DFT results

crystal  space group  method  volume [Å³ per atom]  experimental value
barium hafnium sulfide (BaHfS₃)  P4/mbm, #127  DFT-r2SCAN  24.7  -
Nb-Pt-Sn compound Nb₄Pt₅Sn₅  I4̄, #82  DFT-r2SCAN  21.6  -
MgRuRhSn  F-43m  DFT-r2SCAN  15.4  -
C₁₁H₇N  P2₁, #4  r2SCAN+rVV10  9.8  volume 10.20 Å³/atom (100 K, diffraction)